Simulation summary

- Mg₃BN₃ (P4/mmm, No. 123), under 5 GPa pressure: LDA volume 10.0 Å³/atom; vs measured: Mg3BN3 (P63/mmc) at ambient pressure: volume = 12.46 Å³/atom (diffraction)
- RhNiP (F-43m): SOGGA elastic constant C44 65.63 GPa, Drude plasma energy (mean over directions) 5.627 eV, resistivity times mean free path, ρλ (mean over directions) 10.34 10⁻¹⁶ Ω m², Poisson's ratio (Hill average) 0.363, longitudinal speed of sound in a polycrystal 6.283 km/s, transverse speed of sound in a polycrystal 2.915 km/s
- MoW₄Nb (C2/m, No. 12), under 6 GPa pressure: optB88-vdW density of states within about 0.2 eV of the Fermi level 0.413 states/eV per atom
- TiPt2S6 (C2/m): r2SCAN (remark: doubtful: it includes the strain energy of another functional's geometry) energy of formation -0.78 eV/atom